First-principles data

Sr2CaZr3O9 [P4/mmm, tetragonal] was studied in QSGW with the vertex, where its QP energy gap at the vertex-corrected QSGW level equals 6.67 eV and its minimum direct band gap from QSGW with vertex corrections equals 7.15 eV.
Cu6MoO8 [Pm-3, cubic] was studied in r2SCAN meta-GGA, where its bulk modulus B equals 168 GPa.
Within r2SCAN meta-GGA, Ca9Ge5 (11-20) [P6_3/m, hexagonal] (remark: on (11−20), C next to Ca, H to Ca and Ge) is found to have a r2SCAN E_act for surface dissociation of CH4 (gas-phase initial state) of 0.66 eV, an energy barrier for CH4 dissociation from the molecularly adsorbed state (r²SCAN) of 0.82 eV and a DFT-r2SCAN transition-state energy for bond cleavage in CH4 of 0.66 eV.
Within r2SCAN meta-GGA, Mg6GaSn2 (013) [Immm, orthorhombic] is found to have a surface formation energy of 0.61 J m-2.
zinc rhodium oxide [Fd-3m, cubic] was studied in r2SCAN meta-GGA, where its average volume per atom equals 11.1 A^3/atom. Experimentally, it has a volume of 11.12 Å³/atom (diffraction).
Rb2Ti4O9 [C2/m] was studied in r2SCAN+U, where its magnetic moment equals 0.00 μB per atom.
Within r2SCAN meta-GGA, La2B4O9 [P-1] is found to have an average volume per atom of 10.3 A^3/atom.
Within DFT (PBEsol), Ti3PdZn2 [P4mm] is found to have a computed band-gap energy of 0.00 eV.
Sr7Au5 [C2/m, monoclinic] was studied in r2SCAN meta-GGA (remark: with spin-orbit coupling), where its ΔE vs. competing phases equals 45 meV/atom.
Within r2SCAN+rVV10, TlZnScS3 [Cmcm, orthorhombic] (remark: with spin-orbit coupling) is found to have a ΔE vs. competing phases of 52 meV/atom.
Within the study of doping limits (r2SCAN+rVV10, against HSE06's band edges), CdAlBiTe [Pmn2_1, orthorhombic] is found to have an E_C − E_F at the n-type doping limit of -0.29 eV.
Within r2SCANh, a neutral V_{O} center in LuWO4 [P2/c, monoclinic] is found to have a total magnetic moment difference (cell with one vacancy minus perfect cell) of 0.00 μ_B.
TiV2O4 [C2/m, monoclinic] was studied in r2SCAN+rVV10, where its computed band-gap energy equals 0.55 eV.
Within r2SCAN+rVV10, Ba4GeSiS8 [Pmc21] is found to have a magnetic moment of 0.00 μB per atom.
BaGaN [C2/m, monoclinic] was studied in r2SCANh, where its mass density equals 5.18 g cm⁻³ and its ΔE vs. competing phases equals 68 meV/atom.
Within a search for hops corrected in HSE06 (with a learned potential, which alone relaxed some or all structures), Ba3Lu4O9 [R3, rhombohedral] (remark: here with no correction for the supercell's size) is found to have a HSE06 migration energy for vacancy-mediated O diffusion along the most favorable pathway of 0.59 eV.
Within HSE06 hybrid DFT, Be2GeSiP4 [I-4, tetragonal] is found to have a computed band-gap energy of 1.58 eV.
Within revTPSS, Sc4CN [P2/m, monoclinic] is found to have a mass density of 3.38 g cm⁻³ and a N(E_F) of 1.04 per eV per atom.
Zn2SiO4-III [Pnma] was studied in r2SCAN meta-GGA, where its average volume per atom equals 12.4 A^3/atom. Experimentally, Zn2SiO4 (R-3) has a volume of 12.42 Å³/atom (diffraction).
Cd2SnGeN4 (010) [Pmn2_1, orthorhombic] was studied in the study of adsorption in HSE06+D4 (starting from r2SCAN's structures), where its adsorption energy E_ads of CO calculated using HSE06 with the D4 dispersion correction equals -0.73 eV.
Within r2SCAN with the RPA's correction, a neutral Rh vacancy in CaRh3Ge2 [P6/mmm] is found to have a Rh vacancy formation energy with RPA correction of 1.70 eV.
Hf2Ta2C3 [C2/m, monoclinic] was studied in r2SCAN meta-GGA (remark: −1.45 eV on another face), where its energy of hydrogen adsorption with the regularized-restored SCAN (r²SCAN) functional equals -0.858 eV.
Within r2SCAN meta-GGA, Fe2Al3 [I4/mmm] is found to have an average energy of a set of vacancies of 0.77 eV.
Sc3TiNi4 [P4/mmm, tetragonal] was studied in r2SCAN meta-GGA, where its bulk modulus B equals 127 GPa.
Pd5HgSb (113) [P4/mmm, tetragonal] was studied in r2SCAN meta-GGA, where its surface formation energy equals 1.21 J m-2.
Sr2GaN (130) [Cmcm, orthorhombic] was studied in r2SCAN meta-GGA, where its surface formation energy equals 0.53 J m-2.
The (111) surface of Pd6CuSb [Fm-3m] was studied in r2SCAN meta-GGA, where its surface formation energy equals 1.26 J m-2.
Within r2SCAN, against HSE06's band edges, a P_{i} center in β-gallium oxide is found to have a donor CTL below the CB minimum of 0.91 eV, an acceptor energy level E_A measured from the top of the valence band of 3.27 eV and a deepest defect transition level, from the nearer of the VBM and CBM of 1.54 eV.
Pb3UO6 [Pnma, orthorhombic] was studied in HSE06 hybrid DFT, where its computed direct gap E_g^dir equals 2.85 eV.
lanthanum stannate [P2_1/c, monoclinic] was studied in a learned potential, on slabs that it relaxed and DFT didn't, where its mean surface energy γ of the equilibrium morphology (slabs relaxed by ML force field, not by DFT) equals 1.04 J m-2, its area fraction of the dominant facet family in the Wulff shape (MLIP-relaxed slabs, no DFT relaxation) equals 28 %, its equilibrium crystal shape (ECS) flatness (slabs relaxed by ML potential, not DFT) equals 1.154, its equilibrium crystal shape (ECS) elongation from MLFF-relaxed slabs without DFT relaxation equals 1 and its sphericity Ψ of the Wulff construction from slabs optimized with a machine-learned interatomic potential and not with DFT equals 0.93.
YInS3 [P2_1/m, monoclinic] was studied in r2SCAN meta-GGA, where its average volume per atom equals 27.8 A^3/atom.
LiLaBi2 (103) [P4/nmm, tetragonal] was studied in r2SCAN+rVV10, where its electron work function equals 3.95 eV.